{"formula": "CdFrCl3", "sg": "Pm-3m, cubic", "xc": "PBEsol+D3(BJ)+SOC", "remark": "doubtful", "hole effective mass (harmonic mean over directions) [mₑ]": 0.549}
{"formula": "Cu3Se2", "sg": "R32, rhombohedral", "xc": "r2SCAN", "ρ_calc [g cm⁻³]": 6.888, "avg. NN distance rNN [Å]": 2.458, "unit cell dimension a [Å]": 6.262, "cell length c [Å]": 7.425, "average of the 8 shortest interatomic distances from the Cu site [Å]": 2.571, "experimental value": "Cu3Se2 (umangite, tetragonal, P-421m): density 6.604 g/cm³ (298 K, natural mineral)"}
{"formula": "Sr3MgN", "sg": "Pm-3m", "xc": "HSE12+SOC", "calculated band gap Eg [eV]": 0.0}
{"formula": "CdSiF6", "sg": "R-3, rhombohedral", "xc": "r2SCAN+D3(BJ)-ATM", "softest optical mode frequency at q = 0 (negative if unstable) [1/cm]": 129.6, "mean high-frequency relative permittivity": 2.135, "orientationally averaged refractive index in the long-wavelength limit": 1.461, "signed birefringence (nε − nω)": 0.009}
{"formula": "AuAg3Te2", "sg": "R32, rhombohedral", "xc": "PBEsol", "remark": "doubtful", "mean high-frequency relative permittivity": 13.57, "orientationally averaged refractive index in the long-wavelength limit": 3.684}
{"formula": "CrBaF6", "sg": "R-3m, rhombohedral", "case": "under an applied pressure of 12 GPa", "xc": "PBEsol", "remark": "without LO-TO splitting", "highest phonon wavenumber at q = 0 (without LO–TO splitting) [1/cm]": 666}
{"formula": "AlInMgSe4", "sg": "I-4, tetragonal", "xc": "PET-MAD-S 1.6 (machine-learned potential)", "softest optical mode frequency at q = 0 (negative if unstable) [1/cm]": 74.87}
{"formula": "NSe", "sg": "C2/c, monoclinic", "case": "under an applied pressure of 2 GPa", "xc": "HSE06+D3(BJ)", "remark": "without LO-TO splitting", "highest phonon wavenumber at q = 0 (without LO–TO splitting) [1/cm]": 853}
{"formula": "MnO", "sg": "R3m", "xc": "HSE06", "highest Γ-point phonon frequency of the simulation cell [1/cm]": 515.5, "maximum atom-resolved spin moment [Bohr magnetons]": 4.189, "experimental value": "MnO (Fm-3m): ordered moment 4.79 μB (for Mn)"}
{"formula": "CdZnIn4O8", "sg": "R3m", "case": "+0.8% biaxial strain in the (0001) plane", "xc": "r2SCAN", "cell volume per atom [Å³/atom]": 13}
{"formula": "Al3Ga2N5", "sg": "R3m, rhombohedral", "case": "(0001) plane strained biaxially by -1.2%", "xc": "HSE06", "calculated minimum direct band gap [eV]": 4.286, "experimental value": "Al0.6Ga0.4N (alloy, wurtzite, P63mc): band gap 4.72 eV (film, 295 K, optical transmission)"}
{"formula": "NbBiBa2O6", "sg": "R-3, rhombohedral", "case": "(0001) plane strained biaxially by +1%", "xc": "r2SCAN+D3(BJ)-ATM", "strain energy Es [meV per atom]": 2.307, "average in-plane stress (tensile positive) [GPa]": 2.355}
{"formula": "SrCa3Sn2O8", "sg": "Pm", "xc": "r2SCAN", "Ca–neighbour distance averaged over the 7 closest atoms [Å]": 2.453, "Sr–neighbour distance averaged over the 7 closest atoms [Å]": 2.543}
{"formula": "Be4SeS3", "sg": "Amm2", "xc": "PET-OMAD-S (machine-learned potential)", "cell volume per atom [Å³/atom]": 16}
{"formula": "Sb2SnSe5", "sg": "P1, triclinic", "case": "(001) plane strained biaxially by -1.6%", "xc": "SevenNet-l3i5+D3(BJ) (machine-learned potential)", "cell volume per atom [Å³/atom]": 31}
{"formula": "AgNa2PO4", "sg": "I-42m, tetragonal", "xc": "r2SCAN", "CBM effective mass [mₑ]": 0.47}
{"formula": "Mg3LiGe8", "sg": "R-3m, rhombohedral", "xc": "MACE-MPA-0 (machine-learned potential)", "cell volume per atom [Å³/atom]": 21}
{"formula": "CdCa3O4", "sg": "Pmmm, orthorhombic", "case": "(001) plane strained biaxially by -1.5%", "xc": "PBEsol", "cell volume per atom [Å³/atom]": 13}
{"formula": "CaAl2O4", "sg": "P21/m", "xc": "r2SCAN-L", "cell volume per atom [Å³/atom]": 10, "experimental value": "CaAl2O4 (P21/c): volume 12.76 Å³/atom (diffraction)"}
{"formula": "Zr2C (dizirconium carbide)", "sg": "Fd-3m, cubic", "case": "constrained to the Ti2C lattice", "xc": "r2SCAN", "electrical resistivity at 300 K [μΩ·cm]": 26}
{"formula": "Zn3Ca2O5", "sg": "R-3m, rhombohedral", "xc": "PET-MAD-S 1.6 (machine-learned potential)", "incompressibility [GPa]": 143}
{"formula": "LiYSTe", "sg": "R-3m, rhombohedral", "xc": "PBEsol", "calculated minimum direct band gap [eV]": 2.219}
{"formula": "Zr2SSe2Te", "sg": "Cm, monoclinic", "case": "-0.5% [010] uniaxial strain", "xc": "HSE06+D3(BJ)", "cell volume per atom [Å³/atom]": 25}
{"formula": "AlGa4Ni6Si", "sg": "I4/mmm, tetragonal", "xc": "PBEsol", "DOS within ~0.4 eV of EF [states/eV per atom]": 0.402, "isotropic shear modulus μ (Hill approximation) [GPa]": 53.74, "E_Hill [GPa]": 146.7, "elastic modulus C11 [GPa]": 285.2, "elastic modulus C12 [GPa]": 92.39, "elastic modulus C13 [GPa]": 168.3}